Calculations on W2MoSi6 (No. 69) with PBE yield a volume of 13.7 Å³/atom. Calculations on chalcopyrite AgGaS2 (No. 122) with PET-OMat-S (machine-learned potential) yield a volume of 22.1 Å³/atom. Experimentally, it has a volume of 21.15 Å³/atom (diffraction). With r2SCAN, we obtain for HfTiNb2Si4 (Pm) an energy of formation of -0.72 eV/atom. Calculations on Mg7Ti (P-6m2) (+0.75% biaxial strain in the (0001) plane) with SevenNet-l3i5 (machine-learned potential) yield an energy relative to the unstrained cell of 0.616 meV/atom and a mean in-plane stress, positive in tension of 0.591 GPa.